Calculated properties

Calculations on LuGaO3 (R3c) with PBE+D3(BJ) (remark: doubtful) yield a m_h* (harmonic average over directions) of 5.520 m₀. With GGA-PBE, we obtain for neutral Zr_Ta (next to 4 Si, 7 Ta and 4 Zr) in ZrTa3Si2 (Pmc2_1) (24-atom host supercell, chemical potentials taken from the elemental phases) a formation enthalpy of -0.30 eV. With PBEsol+D3(BJ), we obtain for the (100) surface of SnGeO4 (Pmn21) (9.3 Å film) an ionization energy of 6.50 eV. With GGA-PBE, we obtain for neutral Va_Sb in half-Heusler LuNiSb (F-43m) (supercell of 24 atoms) a theoretical HOMO-LUMO gap of 0.000 eV. With PBE0@PBE, we obtain for the BaZnF4(110) surface (Cmc2_1) (t_film = 8.0 Å) an ionization energy of 8.59 eV. With r²SCAN, we obtain for neutral C_i in YB6 (Pm-3m) (28-atom simulation cell, Y-rich chemical potentials) a formation enthalpy of 3.38 eV. With r²SCAN, we obtain for the Cu2Al3(101) surface (I4/mmm) (t_film = 8.2 Å) a DOS within ~0.2 eV of E_F of 0.341 states/eV per atom. Calculations on the ZnO(11-20) surface (t_film = 9.9 Å) with GGA-PBEsol yield a conduction band minimum below the vacuum level of 4.98 eV. In the lab, it shows an electron affinity of 4.38 eV ((11-20) face).